Computed values

compound  space group  system  functional  remark  result  expt.
CoAuSn4  P4/mmm  -  DFT-r2SCAN  -  resistivity times mean free path, ρλ (along c) 13.77 10⁻¹⁶ Ω m²  -
S4Se2Zr3  C2/m, No. 12  -  B3LYP  -  calculated band gap 1.6 eV  -
PtAgCu2  P2/m  -  BLYP  -  calculated band gap 0.0 eV  -
B2F10LiNa3  C2/m, No. 12  -  DFT-r2SCAN  -  density 2.414 g/cm³; mean distance to the nearest neighbour 1.625 Å; lattice constant a 13.21 Å; lattice constant b 5.768 Å; lattice constant c 5.602 Å; β of the conventional cell 112.0 °  -
Ruddlesden–Popper K2O7SrTa2  -  -  DFT (LDA)  doubtful: it includes the strain energy of another functional's geometry  formation energy -3.1 eV per atom  -
CuAu2Ag6Sn3  C2/m  -  DFT-r2SCAN  doubtful: the cell and its end members may not have kept one structure  energy of mixing from AuAg2Sn and CuAg2Sn in the P4/mmm structure 5.230 meV/atom  -
C2HfTa  R3m, No. 160  -  DFT-PBEsol  without LO-TO splitting  highest zone-center phonon 700 cm⁻¹  -
FeH6Zn2  Fm-3m, No. 225  -  DFT-PBEsol  without LO-TO splitting  highest zone-center phonon 1994 cm⁻¹  -
chalcopyrite copper gallium sulfide  -  uniaxial ε_[110] = -3%, ε⊥ = 0  MGGAC  -  calculated band gap 1.8 eV  unstrained CuGaS2 (I-42d): band gap = 2.33 eV
O8Si3W  Immm, No. 71  -  DFT-r2SCAN  -  volume 9 Å³ per atom  -
Br2Cl4InSc  C2, No. 5  -  r2SCAN+D3(BJ)  doubtful  hole mass (harmonic mean over directions) 1.649 m_e  -
Y4InZn  P4/mmm  on the lattice of Y4AuZn  DFT-PBEsol  without LO-TO splitting  highest zone-center phonon 160 cm⁻¹  -
CdCl6Cs2Sr  Fm-3m, No. 225  -  DFT-HSE06  -  electron effective mass 0.40 electron masses  -
AlBPSb  P3m1, No. 156  -  DFT-PBEsol  -  lowest optical phonon at the zone centre (negative if imaginary) 84.76 cm⁻¹  -
Ba5O15Ta4  P-3m1, No. 164  under biaxial strain of +3% in the (0001) plane  DFT-PBEsol  -  calculated band gap 2.9 eV  unstrained Ba5O15Ta4 (P-3m1): band gap = 3.98 eV (powder, UV-vis diffuse reflectance)
CaLa2O6Sn  R3, No. 146  -  DD-r2SCANH  -  calculated band gap 6.6 eV  -
Cu2Si  P-62m, No. 189  -  DFT-PBEsol  -  bulk modulus 155 GPa  -
CuMn2Y  R3m, No. 160  -  MACE-MPA-0 (machine-learned potential)  -  lowest optical phonon at the zone centre (negative if imaginary) 101.2 cm⁻¹  -
Au2HfSc  Fm-3m, No. 225  -  PET-OMat-S (machine-learned potential)  -  formation energy -0.6 eV per atom  -
CdSnBi2  I-42d  -  PET-OMAD-S (machine-learned potential)  -  shear modulus (Hill average) 11.13 GPa; Young's modulus (Hill average) 30.24 GPa; elastic constant C11 44.32 GPa; elastic constant C12 31.80 GPa; elastic constant C13 30.99 GPa; elastic constant C33 45.24 GPa  -
AlGaNSb  Pmc21, No. 26  -  DFT-HSE06  -  bulk modulus 93 GPa  -
thortveitite-type scandium pyrogermanate  -  under biaxial strain of -3% in the (100) plane  HSE06+BSE  -  binding energy of the lowest direct exciton 0.682 eV; energy of the lowest bright exciton 5.595 eV; refractive index at 589 nm with excitons 1.974  unstrained Sc2Ge2O7 (C2/m): refractive index = 1.847
NaBrF2  P63/mmc  -  BEEF-vdW  without LO-TO splitting  highest zone-center phonon 483 cm⁻¹  -
Al3CuP2Se2  P-4m2, No. 115  -  DFT-PBEsol  -  elastic Debye temperature 378.4 K  -
NbRu5  P-62m, No. 189  -  DFT-r2SCAN  -  volume 14 Å³ per atom  -
Sc4HfCu  P4/mmm  -  DFT-r2SCAN  -  resistivity times mean free path, ρλ (along c) 27.68 10⁻¹⁶ Ω m²  -
FeGe3La  I4mm, No. 107  under biaxial strain of -1.5% in the (001) plane  r2SCAN+SOC  -  volume 18 Å³ per atom  unstrained FeGe3La (I4mm): volume = 19.01 Å³/atom (295 K, diffraction)
Ba2HfO6Zr  P4/mmm, No. 123  -  DD-RSH-CAM  -  calculated smallest direct gap 5.985 eV  -
rutile iridium oxide  -  under uniaxial strain of +2% in the [100] direction  HISS  -  density of states within about 0.2 eV of the Fermi level 0.360 states/eV per atom; energy relative to the unstrained cell 1.794 meV/atom; uniaxial stress, positive in tension 2.897 GPa  -
GeSSe5Sn2  P3m1, No. 156  under +3.6% shear between [11-20] and [1-100]  PET-MAD-S 1.6+D3(BJ) (machine-learned potential)  -  lowest optical phonon at the zone centre (negative if imaginary) 10.08 cm⁻¹  -
NiTi2V  P4/mmm, No. 123  -  DFT-HSE06  -  elastic constant C44 58.10 GPa  -
Br2Cl3INa2S  Fmm2, No. 42  -  DFT-r2SCAN  without LO-TO splitting  highest zone-center phonon 325 cm⁻¹  -